Calculated properties

According to PET-OMat-S (machine-learned potential), FeLi₂P₂Te₆ (space group P312, #149) has a V/N of 27 Å3/atom.
At the MACE-MPA-0 (machine-learned potential) level, epsilon-dititanium nitride (space group P4₂/mnm, #136) (-1.6% biaxial strain in the (001) plane) shows a V/N of 12 Å3/atom. In experiments on unstrained Ti2N (P42/mnm), the volume is 12.37 Å³/atom (diffraction).
According to r2SCAN, Ti6ZnSb (space group P-6m2) (at 7.5 GPa) has a V/N of 16 Å3/atom.
At the PBE level, Ge₂Ir₅Pb₂Pd₃ (space group Pmm2, #25) (at 4.5 GPa) shows a V/N of 16 Å3/atom.
According to BLYP, scandium orthoniobate (space group P4̄m2, #115) (at 5 GPa) has a V/N of 11 Å3/atom.
At the SevenNet-l3i5 (machine-learned potential) level, TiO2 (space group P3221) shows a V/N of 20 Å3/atom. In the lab, TiO2 (P42/mnm) shows a volume of 10.40 Å³/atom (diffraction).
At the r2SCAN level, B2 CoFe (-3% uniaxial strain along [110]) shows a V/N of 11 Å3/atom. In experiments on unstrained CoFe (Pm-3m), the volume is 11.66 Å³/atom (diffraction).
At the GFN1-xTB (tight binding) level, Al₂BInP₄ (space group P3m1, #156) (+1.5% uniaxial strain along [0001]) shows a V/N of 20 Å3/atom.